r2SCAN predicts that Cu₃Fe₄LiO₁₂ (space group Im-3, no. 204) has a formation enthalpy of -1.2 eV per atom.
r2SCAN predicts that BeP₂Si (space group P-4m2, no. 115) has a theoretical density of 2.47 g/cm3, a signed distance to the hull of all other phases (positive above) of 8 meV per atom and an atomization energy per atom of 4.25 eV per atom.
r2SCAN predicts that F₆GaGd (space group Fm-3m, no. 225) has a calculated energy gap of 6.3 eV.
r2SCAN gives Fe₃O₉Rb₂Si₂ (space group P-3m1, no. 164) a theoretical density of 4.35 g/cm3, an atomization energy per atom of 5.34 eV per atom and a D(EF) of 0.779 per eV per atom.
r2SCAN gives CCa₂Cl₂N₂ (space group C2/m, no. 12) a theoretical density of 2.48 g/cm3, a signed distance to the hull of all other phases (positive above) of -21 meV per atom and an atomization energy per atom of 5.20 eV per atom.
HSE06 gives AgI (space group R3m, no. 160) a calculated min. direct gap of 2.33 eV. Experimentally, AgI (wurtzite, P63mc) has a band gap of 2.8 eV (300 K).
HSE06+D3 gives BiSeI (space group R3m) a volume of 33 Å³/atom. In the lab, BiSeI (Pnma) shows a volume of 32.34 Å³/atom (293 K, diffraction).
r2SCAN gives INaO₃ (space group Pnma, no. 62) a reaction energy for O₂ evolution of 1.21 eV per molecule and a mass loss as O₂ in the first decomposition step of 24.3 %.
PBEsol+DMFT at 600 K with a fixed double counting predicts that Ca₂CoO₅Ru (space group Cc, no. 9) (double counting: fixed, kelvin: 600) has a magnetic-ion contribution to the states at the poorer edge of the DMFT gap (0 if there is no gap or a wide band sets it) of 0.0 %.
DD-r2SCANH with spin-orbit coupling gives Cs3TaS4 (space group I-43m) a lowest direct band-to-band transition energy minus band gap in DD-r2SCANH of 0.00 eV.
r2SCAN gives beta-As₂BaZn₂ (space group I4/mmm, no. 139) an incompressibility of 55 GPa, a modulus of elasticity in shear of 28 GPa and a Young's modulus of 71 GPa.
r2SCAN predicts that BiSc₂ (space group I4/mmm, no. 139) has a formation enthalpy of -0.6 eV per atom.